DFT results

Mn2FeCl6 (space group Pbcn, No. 60) by r²SCAN+U -> formation energy -1.47 eV per atom
KPS3 (space group Immm) by r2SCAN meta-GGA -> formation energy -0.80 eV per atom
Li3TaS4 (space group Pmn21) by r²SCAN+rVV10 -> formation energy -1.35 eV per atom
BaSrYNbO6 (space group F-43m, No. 216) by r2SCAN meta-GGA -> formation energy -3.35 eV per atom
KFeSe2 (space group C2/c, No. 15) by GGA-PBE -> formation energy -0.75 eV per atom
Sr2FeAlO5 (space group Ima2) by r²SCAN+U -> formation energy -2.88 eV per atom
BaSrMn2As4 (space group Amm2, No. 38) by r2SCAN meta-GGA -> formation energy -0.96 eV per atom
Th2Cd (space group I4/mcm, No. 140) by r²SCAN+rVV10 -> formation energy -0.07 eV per atom
rock-salt YSb (space group Fm-3m, No. 225) by r²SCAN+rVV10 -> formation energy -1.41 eV per atom [experiment: formation enthalpy = -1.292 eV/atom (powder, high-temperature direct synthesis calorimetry)]
Cs3AuSe (space group Pnma) by GGA-PBE -> formation energy -0.73 eV per atom
RbInO2 (space group I-42d, No. 122) by GGA-PBE -> formation energy -1.47 eV per atom
BaSb2O6 (space group P-31m, No. 162) by GGA-PBE -> formation energy -1.86 eV per atom
Nb2Mo2Co7Ga4 (space group P-421m, No. 113) by r2SCAN meta-GGA -> formation energy -0.18 eV per atom
Li2CaTiO4 (space group Pmn21, No. 31) by r²SCAN+U -> formation energy -2.94 eV per atom
SrCaMo2O6 (space group P21/m, No. 11) by r²SCAN+U -> formation energy -2.62 eV per atom
H (space group P63/mmc) by r²SCAN+rVV10 -> formation energy 0.00 eV per atom
Cs2TlSbCl6 (space group Fm-3m) by r²SCAN+rVV10 -> formation energy -1.64 eV per atom
Li2CoCrO4 (space group R-3m, No. 166) by r²SCAN+U -> formation energy -2.02 eV per atom
Ba5CaSi2O10 (space group C2, No. 5) by r2SCAN meta-GGA -> formation energy -3.13 eV per atom
RbTlAc2Te4 (space group R-3m) by r²SCAN+rVV10 -> formation energy -1.55 eV per atom
Hf4CoNi (space group I422, No. 97), non-spin-polarized by r2SCAN meta-GGA -> formation energy -0.25 eV per atom
NaTaN2 (space group R-3m, No. 166), non-spin-polarized by r2SCAN meta-GGA -> formation energy -1.12 eV per atom
K3VCl5 (space group P63/mcm, No. 193) by r²SCAN+rVV10 -> formation energy -2.08 eV per atom
KScSnO4 (space group Pm, No. 6) by r2SCAN meta-GGA -> formation energy -2.53 eV per atom
Li2HfIr4Al (space group I41/amd, No. 141) by GGA-PBE -> formation energy -0.59 eV per atom
NaNiRuO4 (space group Imma) by r²SCAN+U -> formation energy -1.36 eV per atom
MnO (space group Pm-3n, No. 223) by r²SCAN+U -> formation energy -1.87 eV per atom [experiment: MnO (Fm-3m): formation enthalpy = -93 kcal/mol (298 K)]
Li4NF (space group P4/nbm) by HSE06 hybrid DFT -> formation energy -1.24 eV per atom
Fe3(OH)Cl5 (space group P31m, No. 157) by r²SCAN+rVV10 -> formation energy -1.17 eV per atom
Ce2N2Se (space group P-3m1) by r2SCAN meta-GGA -> formation energy -1.90 eV per atom
LiSnF3 (space group R-3, No. 148) by HSE06+D3 -> formation energy -2.60 eV per atom
La3Ir4Si3 (space group Cmcm, No. 63) by GGA-PBE -> formation energy -0.93 eV per atom